Computed values

trirutile MgTa2O6 was studied in PBEsol (remark: without LO-TO splitting), where its highest-frequency Γ mode without LO–TO splitting equals 875 cm⁻¹.
Within PBEsol, rhombohedral Ni-Cu-In compound NiCu2In4 (R-3m) (under biaxial strain of +2% in the (0001) plane) (remark: without LO-TO splitting) is found to have a highest-frequency Γ mode without LO–TO splitting of 252 cm⁻¹.
Within PBEsol, CuAu-type NbIr (remark: without LO-TO splitting) is found to have a highest-frequency Γ mode without LO–TO splitting of 210 cm⁻¹.
monoclinic ordered Cs1.5Rb0.5CuP (Pm) (-3.6% (100) biaxial strain, out-of-plane dimension fixed) was studied in r²SCAN (remark: without LO-TO splitting), where its highest-frequency Γ mode without LO–TO splitting equals 356 cm⁻¹.
Within r²SCAN, cubic Ni-Ir compound NiIr7 (Fm-3m) (remark: without LO-TO splitting) is found to have a highest-frequency Γ mode without LO–TO splitting of 214 cm⁻¹.
RbSrCO3F (P-6m2) (+2% biaxial strain in the (10-10) plane) was studied in r²SCAN (remark: without LO-TO splitting), where its highest-frequency Γ mode without LO–TO splitting equals 1449 cm⁻¹.
Within HSE06, tetragonal Al3N2P (I-4m2) (lattice parameters set to Ga3N2P values) (remark: without LO-TO splitting) is found to have a highest-frequency Γ mode without LO–TO splitting of 646 cm⁻¹.
Within HSE06, trigonal MgHgZnSe3 (magnesium mercury zinc selenide) (P3m1) (remark: without LO-TO splitting) is found to have a highest-frequency Γ mode without LO–TO splitting of 295 cm⁻¹.
monoclinic CaC2N2Se2 (C2/c) (+2.4% uniaxial deformation along [010]) was studied in HSE06 (remark: without LO-TO splitting), where its highest-frequency Γ mode without LO–TO splitting equals 2124 cm⁻¹.
Within PBEsol, ScAl5N6 (P3m1) (remark: without LO-TO splitting) is found to have a highest-frequency Γ mode without LO–TO splitting of 829 cm⁻¹.
tetragonal BaRuP (barium ruthenium phosphide) (P4/nmm) was studied in MACE-MPA-0 (machine-learned potential) (remark: without LO-TO splitting), where its highest-frequency Γ mode without LO–TO splitting equals 319 cm⁻¹.
TaPt2 (Immm) (at 12 GPa) was studied in EAM (force field) (remark: without LO-TO splitting), where its highest-frequency Γ mode without LO–TO splitting equals 155 cm⁻¹.
Within HSE06, monoclinic ordered Ti2Mo0.5W0.5Al3 (C2/m) (+1.6% uniaxial deformation along [010]) (remark: without LO-TO splitting) is found to have a highest-frequency Γ mode without LO–TO splitting of 359 cm⁻¹.
Within N12, CaRu2Ge2 (I4/mmm) (remark: without LO-TO splitting) is found to have a highest-frequency Γ mode without LO–TO splitting of 284 cm⁻¹.
Within HSE06, hexagonal ZnTe (zinc telluride) (P6_422) (+1.5% uniaxial deformation along [0001]) (remark: without LO-TO splitting) is found to have a highest-frequency Γ mode without LO–TO splitting of 186 cm⁻¹. In experiments on unstrained ZnTe (zinc blende, F-43m), the highest zone-centre phonon is 177 cm⁻¹ (single crystal, 300 K, off-resonance Raman).
orthorhombic ordered In0.25Ga0.75P0.75As0.25 (Amm2) was studied in r²SCAN (remark: without LO-TO splitting), where its highest-frequency Γ mode without LO–TO splitting equals 364 cm⁻¹.
monoclinic ordered In0.5Al0.25Ga0.25As0.5Sb0.5 (Pm) was studied in SG4 (remark: without LO-TO splitting), where its highest-frequency Γ mode without LO–TO splitting equals 329 cm⁻¹.
orthorhombic Rb3AgI4 (rubidium silver iodide) (Cmmm) was studied in PBEsol (remark: without LO-TO splitting), where its highest-frequency Γ mode without LO–TO splitting equals 136 cm⁻¹.
BaGa2Te4 (Cccm) (on the lattice of SrGa2Te4) was studied in PBEsol (remark: without LO-TO splitting), where its highest-frequency Γ mode without LO–TO splitting equals 235 cm⁻¹.
Within PET-OMat-S (machine-learned potential), monoclinic Ba5AsP7 (Cm) (remark: without LO-TO splitting) is found to have a highest-frequency Γ mode without LO–TO splitting of 408 cm⁻¹.
trigonal BaGaSb (barium gallium antimonide) (P3m1) was studied in PBEsol (remark: without LO-TO splitting), where its highest-frequency Γ mode without LO–TO splitting equals 166 cm⁻¹.
Within PBEsol, orthorhombic Ru-Ir compound RuIr5 (Cmmm) (under biaxial strain of +3% in the (001) plane) (remark: without LO-TO splitting) is found to have a highest-frequency Γ mode without LO–TO splitting of 197 cm⁻¹.
Within PET-MAD-S 1.6 (machine-learned potential), tetragonal Cd4SnSe5 (cadmium tin selenide) (I4/mmm) (+2% uniaxial deformation along [110]) (remark: without LO-TO splitting) is found to have a highest-frequency Γ mode without LO–TO splitting of 168 cm⁻¹.
Within PET-MAD-S 1.6 (machine-learned potential), tetragonal BaAg2GaGe (barium silver gallium germanide) (I-4m2) (remark: without LO-TO splitting) is found to have a highest-frequency Γ mode without LO–TO splitting of 154 cm⁻¹.
Within PBEsol, tetragonal LaAgMo2O8 (lanthanum silver molybdenum oxide) (I-4) (under biaxial strain of +1.5% in the (001) plane) (remark: without LO-TO splitting) is found to have a highest-frequency Γ mode without LO–TO splitting of 875 cm⁻¹.
Within MACE-MPA-0 (machine-learned potential), rhombohedral In4Al3Sb4As3 (R3m) (remark: without LO-TO splitting) is found to have a highest-frequency Γ mode without LO–TO splitting of 313 cm⁻¹.
Within PBEsol, monoclinic Na2PbGeSe4 (Cm) (under biaxial strain of +2.25% in the (010) plane) (remark: without LO-TO splitting) is found to have a highest-frequency Γ mode without LO–TO splitting of 263 cm⁻¹.
Within HISS, cubic SrThF6 (strontium thorium fluoride) (Fm-3m) (remark: without LO-TO splitting) is found to have a highest-frequency Γ mode without LO–TO splitting of 567 cm⁻¹.
Within r²SCAN, NiPtAl2 (P4/mmm) (remark: without LO-TO splitting) is found to have a highest-frequency Γ mode without LO–TO splitting of 344 cm⁻¹.
Within r²SCAN, tetragonal Ag2LiAsSe4 (I-4) (remark: without LO-TO splitting) is found to have a highest-frequency Γ mode without LO–TO splitting of 348 cm⁻¹.
rhombohedral Ga3VO7 (gallium vanadium oxide) (R3m) (under biaxial strain of +1% in the (11-20) plane) was studied in r²SCAN (remark: without LO-TO splitting), where its highest-frequency Γ mode without LO–TO splitting equals 1008 cm⁻¹.
Within PET-MAD-S 1.6 (machine-learned potential), hexagonal SrHgSi (strontium mercury silicide) (P6_3/mmc) (+1.6% uniaxial deformation along [0001]) (remark: without LO-TO splitting) is found to have a highest-frequency Γ mode without LO–TO splitting of 246 cm⁻¹.